| Formula | Symmetry | System | Method | Remark | Theoretical smallest direct gap [eV] | measured |
|---|---|---|---|---|---|---|
| SnZrSr$_2$O$_6$ | #12 | - | DFT-PBE | - | 3.717 | - |
| cubic perovskite PbSnO3 | Pm-3m | started as Pm-3m | TASK | - | 4.221 | PbSnO3 (Fd-3m): band gap = 2.8 eV (powder, UV-vis diffuse reflectance) |
| Lu$_2$C$_2$O$_7$ | #12 | - | HSE06@PBE | - | 6.275 | - |
| kappa-Al$_2$O$_3$ | - | (001) in-plane biaxial strain of -2% | DFT-r2SCAN | - | 6.219 | unstrained Al2O3 (R-3c): band gap = 8.8 eV |
| In2GaN3 | P3m1 | - | DFT (LDA) | doubtful: the gap is so narrow that the bands may be crossed or inverted | 0.060 | - |
| BN | #187 | (0001) in-plane biaxial strain of +1.5% | HSE06@PBE | - | 5.675 | BN (hexagonal (layered), P63/mmc): smallest direct gap = 6.42 eV (film, 300 K, photocurrent excitation spectroscopy) |
| SrBaHf2O6 | Fm-3m | - | PBE0 | - | 5.991 | - |
| SnSi$_2$O$_6$ | #5 | - | HSE06@PBE | - | 5.273 | - |
| pyrochlore In$_2$Ge$_2$O$_7$ | - | at 3 GPa | PBE0@PBE | - | 3.925 | In2Ge2O7 (C2/m) at ambient pressure: band gap = 4.43 eV |
| ordered Ge$_{0.5}$Si$_{2.5}$N$_4$ | #166 | - | HSE06@PBE | - | 3.708 | - |
| gray Se | - | [11$\bar{2}$0] axis strained uniaxially by -0.75% | HSE06@PBE | - | 1.679 | unstrained Se (P3221): smallest direct gap = 1.95 eV (at an unstated temperature) |
| SrTiO3 | Amm2 | - | GW (G0W0@PBE) | - | 3.815 | SrTiO3 (cubic perovskite): smallest direct gap = 3.75 eV (298 K, Gamma-Gamma) |
| beta-GaSe | P63/mmc | -2.25% biaxial strain in the (0001) plane, other dimensions held | r²SCAN0 | - | 3.201 | unstrained GaSe (P63/mmc): smallest direct gap = 1.97 eV (powder, diffuse reflectance) |
| ordered GaTe$_{0.25}$Se$_{0.75}$ | #156 | (0001) in-plane biaxial strain of -0.5% | GW (G0W0@PBE) | - | 1.340 | - |
| hexagonal WSi$_2$ | #180 | - | DFT-HSE06 | - | 1.132 | - |
| HgCl | I4/mmm | - | r²SCAN+D4 | - | 3.351 | - |
| AgLiClBr | P3m1 | +2% biaxial strain in the (10-10) plane | HSE06@PBE | - | 3.336 | - |
| Al$_2$GaN$_3$ | #8 | Cm chemical order, 50% hetero-pairs | HSE03 | - | 4.278 | Al2GaN3 (alloy, P63mc): band gap = 4.87 eV (film, optical transmittance and reflectance) |
| WMo3S8 | Pmm2 | +5.4% shear strain between [100] and [010] | GW (G0W0@PBE) | - | 1.829 | - |
| AlInO$_3$ | #8 | - | PBE0@PBE | - | 3.984 | - |
| 4H-SiC | - | at 10 GPa | GW (G0W0@PBEsol) | - | 4.375 | SiC (cubic, F-43m) at ambient pressure: smallest direct gap = 6.0 eV (300 K) |
| CaSrHf2O6 | P4/mmm | - | optB88-vdW | - | 4.233 | - |
| rutile MgF2 | P42/mnm | -2% biaxial strain in the (001) plane | DFT-r2SCAN | - | 7.936 | unstrained MgF2 (P42/mnm): band gap = 12.2 eV |
| CuLaC2O6 | R-3 | - | GW (G0W0@PBE) | - | 2.991 | - |
| InGaN2 | P3m1 | - | GW (G0W0@PBE) | - | 0.955 | In0.5Ga0.5N (alloy, wurtzite, P63mc): band gap = 1.75 eV (film, 295 K, optical absorption) |
| HfSSe | #156 | (0001) in-plane biaxial strain of +0.5% | B3PW91 | - | 2.827 | - |
| Li$_4$PCl | #166 | - | DFT-PBEsol | - | 0.689 | - |
| ordered AlP$_{0.5}$As$_{0.5}$ | #156 | - | HSEsol | - | 2.849 | - |
| 8H-ZnS | - | [0001] axis strained uniaxially by +3% | HSE06@PBE | - | 2.982 | unstrained ZnS (8H, P63mc): band gap = 3.83 eV |
| Cd$_2$MgSeTe$_2$ | #156 | [1$\bar{1}$00] axis strained uniaxially by -2.4% | HSE06@PBE | - | 1.517 | - |
| PbCs$_2$F$_6$ | #225 | at 1 GPa | HSE06@PBE | - | 5.768 | - |
| sphalerite-type CdTe | - | - | GW (G0W0@PBE) | - | 1.256 | band gap = 1.44 eV (β, 300 K) |